Cu₄Pd (I4/m), +1.5% [001] uniaxial strain by DFT-PBEsol → volume 12 Å³/atom; vs lab value: unstrained Cu4Pd (P42/m): volume = 12.44 Å³/atom (diffraction)
SrCaAuBi (F-43m) by PET-OMAD-S (machine-learned potential) → volume 28 Å³/atom
Cu2ScAlSe4 (I-42m), +1% biaxial strain in the (001) plane by Hartree-Fock → volume 26 Å³/atom
GaIn₃ (Pm3̄m) by DFT (LDA) → volume 23 Å³/atom
Cd2AgAlTe4 (I-42m) by DFT-PBEsol → theoretical band gap 0.9 eV
InMnAgTe₃ (P1), under biaxial strain of +1.5% in the (100) plane by WC → net moment 0.0 μB/atom
Cd2MnICl5 (Cm) by r2SCAN+rVV10 → net moment 0.6 μB/atom
TaP (Pnma) by GAM (remark: doubtful: it relaxed to a cell whose proportions differ from the given one's by over 8%) → lowest optical phonon at the zone centre (negative if imaginary) 134.1 cm⁻¹
Ga₅P₂Sb₃ (I4̄m2) by PET-MAD-S 1.6 (machine-learned potential) → energy of formation -0.3 eV/atom
IrB (P4/nmm) by DFT (r2SCAN) → density of states within about 0.2 eV of the Fermi level 0.290 states/eV per atom, mean Fermi velocity 5.829 10⁵ m/s, Drude plasma energy (mean over directions) 5.218 eV, Drude plasma energy (in the basal plane) 5.916 eV, Drude plasma energy (along c) 3.421 eV, resistivity times mean free path, ρλ (mean over directions) 11.65 10⁻¹⁶ Ω m²
Sr8Pt2PdAu (P-1) by MACE-MPA-0 (machine-learned potential) → bulk modulus 16 GPa
AgCaTeCl (R3̄m) by DFT (LDA) → hole mass (harmonic mean over directions) 0.466 m_e, shear modulus (Hill average) 14.14 GPa, Young's modulus (Hill average) 39.25 GPa, elastic constant C11 77.49 GPa, elastic constant C12 52.41 GPa
1T-SnS₂, sheared by +0.75% between the [0001] and [112̄0] axes by HSE06+D3 → lowest optical phonon at the zone centre (negative if imaginary) 205.9 cm⁻¹
CaZnAl (C2/m) by PET-MAD-S 1.6 (machine-learned potential) → lowest optical phonon at the zone centre (negative if imaginary) 109.7 cm⁻¹
Pd₂ZrLa (P4/mmm) by DFT-PBEsol → resistivity times mean free path, ρλ (along c) 11.66 10⁻¹⁶ Ω m²
alpha′-Ga₂S₃ (Cc), -0.5% [010] uniaxial strain by hybrid DFT (HSE06) → longest distance from Ga to its first shell of neighbours 2.336 Å, mean transverse strain 0.106 %
GaSe (C2/m), on the lattice of GaTe by HSEsol → theoretical smallest direct gap 1.305 eV; vs lab value: unstrained GaSe (phase not stated): smallest direct gap = 2.0 eV (single crystal, 298 K, E0 reflection peak at zone centre, same for both polarizations)
Sr2Lu2Cu2Se3S3 (Cm), +3% uniaxial strain along [010] by PET-MAD-S 1.6 (machine-learned potential) → energy relative to the unstrained cell 6.973 meV/atom, uniaxial stress, positive in tension 3.312 GPa
CrB-type VB (Cmcm), under biaxial strain of +2.4% in the (100) plane by DFT (r2SCAN) → lowest optical phonon at the zone centre (negative if imaginary) 272.2 cm⁻¹
Al₂Mo₃W₃ (R32) by PET-OMAD-S (machine-learned potential) → energy of formation -0.1 eV/atom
Al₂GaInP₂Sb₂ (Pm) by hybrid DFT (HSE06) → energy of formation -0.4 eV/atom
Mn2CoSn (F-43m) by MACE-MPA-0 (machine-learned potential) → volume 14 Å³/atom
Ba2Zn2SiGa (P-6m2) by PBEsol+D3 → volume 26 Å³/atom
Cu3Au-type CdPt₃, under biaxial strain of -0.8% in the (001) plane by hybrid DFT (HSE06) → theoretical band gap 0.0 eV